Simulation summary

PBE0 predicts that K3SbS4 (Cmc21) has a cell volume per atom of 30.1 Å³ per atom. Measurements on it find a volume of 29.12 Å³/atom (diffraction).

r2SCAN-L predicts that Pd2HfGa intermetallic (Fm-3m, no. 225) has a formation enthalpy of -0.67 eV/atom.

r2SCAN0 predicts that B3Cd4O10Y (Cm, no. 8) has a calculated min. direct gap of 5.09 eV.

BLYP predicts that B3 BeTe has a G (polycrystalline average) of 39.4 GPa, an isotropic Young's modulus of 93.9 GPa, an orientation-averaged Poisson's ratio of 0.192, a C11 of 91.0 GPa, a C12 of 30.7 GPa and a C13 of 30.7 GPa. Experimentally, BeTe (F-43m) has a C11 of 89 GPa (film, Raman frequencies of folded acoustic phonons).

rVV10 gives L12 Au3Pd a cell volume per atom of 17.8 Å³ per atom.

optB86b-vdW predicts that mohite (Cu2S3Sn) has a cell length a of 6.661 Å, a unit-cell parameter b of 11.533 Å, a cell parameter along the c axis of 6.691 Å and a β of 109.68 degrees. Experimentally, it has a = 6.65, b = 11.53, c = 6.66 Å (powder, on the paper's own axes).

HSE predicts that bismuth titanium oxide (Bi12TiO20) (I23, no. 197) has a formation enthalpy of -1.31 eV/atom.

rVV10 predicts that EuGeLi2S4 (I-42m, no. 121) has a formation enthalpy of -1.30 eV/atom.

rVV10 predicts that rock-salt TiC (Fm-3m) has a C33 of 495 GPa, a C44 of 166 GPa and a C66 of 166 GPa. Measurements on it find a C44 of 175 GPa (NaCl structure).

PBE0 predicts that rock-salt CaO has a G (polycrystalline average) of 80.8 GPa, an isotropic Young's modulus of 196 GPa, an orientation-averaged Poisson's ratio of 0.215, a C11 of 222 GPa, a C12 of 61.4 GPa and a C13 of 61.4 GPa. Experiment gives it a shear modulus of 81.2 GPa (lime, 298 K, isotropic average), a Young's modulus of 200 GPa (ceramic), a Poisson's ratio of 0.218 (rock salt, 298 K, Hill average of single-crystal constants, pulse ultrasonics), a C11 of 220.5 GPa (single crystal, 300 K, resonant ultrasound spectroscopy) and a C12 of 59 GPa (NaCl type, single crystal, 298 K).

vdW-DF3-opt2 gives chalcopyrite CuInS2 (I-42d, no. 122) a cell length a of 5.534 Å and a cell parameter along the c axis of 11.156 Å. In the lab, it shows a = 5.528, c = 11.08 Å (chalcopyrite, 298 K).

vdW-DF-cx gives cubic AlSb a C33 of 80.4 GPa, a C44 of 37.5 GPa and a C66 of 37.5 GPa. Experimentally, it has a C44 of 41.55 GPa (sphalerite, 300 K, ultrasonic wave propagation).

optB88-vdW gives thallium silver telluride (TlAgTe2) (I-4m2, no. 119) a cell length a of 3.566 Å and a cell parameter along the c axis of 18.953 Å. Experimentally, it has a = 3.92, c = 15.22 Å (298 K).

revPBE gives smithsonite (ZnCO3) (R-3c) a formation enthalpy of -1.27 eV/atom. In experiments on ZnCO3 (R-3c), the formation enthalpy is -192.9 kcal/mol (298 K).

B3LYP predicts that ReB4 (P63/mmc) has a C33 of 1025 GPa, a C44 of 171 GPa and a C66 of 239 GPa.

vdW-DF3-opt2 predicts that TbInO3 (P63cm) (remark: 4f levels left out) has a calculated min. direct gap of 2.19 eV.